- Pb<sub>2</sub>As<sub>2</sub>S<sub>3</sub>Po<sub>2</sub> in P-3m1, trigonal: LDA (remark: without LO-TO splitting) highest zone-center phonon 243 cm⁻¹
- SrMnSb in P4/nmm, at 4.5 GPa: r²SCAN magnetic moment 1.32 μB per atom
- TiCu<sub>2</sub>MgSe<sub>4</sub> in I-4, tetragonal: r²SCAN volume 22.8 Å³ per atom
- PtSi<sub>4</sub> in Ccce, orthorhombic, pressure: 7.5 GPa: r²SCAN longest distance from Pt to its first shell of neighbours 2.476 Å, change in volume -4.574 %
- Mg2NF in Fd-3m: HSE06 (remark: doubtful: it includes the strain energy of another functional's geometry) formation energy -1.80 eV per atom
- Cd<sub>5</sub>MgS<sub>3</sub>Te<sub>3</sub> in P3m1, trigonal: r²SCAN elastic constant C33 79.72 GPa, elastic constant C44 12.72 GPa, Poisson's ratio (Hill average) 0.357, longitudinal speed of sound in a polycrystal 3.696 km/s, transverse speed of sound in a polycrystal 1.744 km/s, elastic Debye temperature 188.3 K
- C<sub>7</sub>H<sub>13</sub>Cl<sub>2</sub>N in P2<sub>1</sub>2<sub>1</sub>2<sub>1</sub>, orthorhombic, pressure: 2 GPa: r2SCAN+D3(BJ) lattice constant a 7.656 Å, lattice constant b 9.127 Å, lattice constant c 10.80 Å, density 1.602 g/cm³, mean distance to the nearest neighbour 1.152 Å, shortest distance from N to its first shell of neighbours 1.059 Å; vs lab value: C7H13Cl2N (P212121): a = 8.312, b = 9.493, c = 11.608 Å (293 K, diffraction, on the paper's own axes)
- silicon disulfide in P4<sub>2</sub>/nmc, tetragonal, fixed GeS<sub>2</sub> cell: HSE06+D3(BJ) calculated band gap 2.56 eV
- NbBi<sub>3</sub>O<sub>7</sub> in C222<sub>1</sub>, orthorhombic, +2.4% isotropic strain within the (010) plane: DD-RSH-CAM calculated band gap 3.33 eV
- ZnAg<sub>2</sub>GeSe<sub>3</sub>Te in Cm, monoclinic: PBEsol volume 25.5 Å³ per atom
- SrMnAgP in P4/nmm: PBEsol elastic constant C13 36.49 GPa, elastic constant C33 96.71 GPa, elastic constant C44 11.92 GPa, largest spin moment on one atom 1.504 μB, Poisson's ratio (Hill average) 0.330, longitudinal speed of sound in a polycrystal 4.266 km/s
- ordered Hf<sub>0.25</sub>Zr<sub>0.75</sub>O<sub>2</sub> in R-3m, rhombohedral: r²SCAN formation energy -3.70 eV per atom
- Ta16Cu2Au2AlGa3 in I422, at 4.5 GPa: OFR2 density of states within about 0.4 eV of the Fermi level 0.652 states/eV per atom
- Ni<sub>3</sub>Pd<sub>3</sub>FeMn in C2/m, monoclinic: TASK magnetic moment 1.30 μB per atom
- TiZr<sub>2</sub>HfO<sub>8</sub> in C222, orthorhombic, +1.5% isotropic strain within the (010) plane: WC calculated smallest direct gap 2.864 eV
- Cu<sub>2</sub>AgIr<sub>3</sub> in P3m1, trigonal: LDA density of states within about 0.2 eV of the Fermi level 0.838 states/eV per atom
- HfS<sub>2</sub>Br<sub>2</sub> in C2/m, monoclinic, +3% isotropic strain within the (001) plane: HSE06+D3 calculated smallest direct gap 2.595 eV, mean in-plane stress, positive in tension 2.482 GPa
- CrGeO<sub>3</sub> in Pmma, orthorhombic, ferromagnetic (100) planes stacked antiferromagnetically: MS-PBEl magnetic moment 0.00 μB per atom
- TaLi<sub>7</sub>O<sub>6</sub> in R3, rhombohedral, +1.5% shear deformation between [0001] and [11-20]: LDA calculated smallest direct gap 4.627 eV
- Cu2CoGeTe4 in I-42m: PET-OMat-S (machine-learned potential) (remark: not the ground state) shear modulus (Hill average) 13.82 GPa, Young's modulus (Hill average) 36.91 GPa, elastic constant C11 51.64 GPa, elastic constant C12 33.58 GPa, elastic constant C13 30.28 GPa, elastic constant C33 45.38 GPa
- CuCsF<sub>6</sub> in R-3, rhombohedral, +0.5% isotropic strain within the (10-10) plane: r²SCAN volume 16.5 Å³ per atom
- ordered Sn<sub>0.125</sub>Ge<sub>0.125</sub>Si<sub>0.75</sub> in C2, monoclinic, I-4 ordered phase: HSE06 calculated band gap 1.03 eV
- La3MnAlS7 in P63, spins ferromagnetic: TM magnetic moment 0.42 μB per atom
- SnMg<sub>3</sub>Ag<sub>2</sub>Zr<sub>2</sub> in Fmmm, orthorhombic: SevenNet-0 (machine-learned potential) formation energy -0.13 eV per atom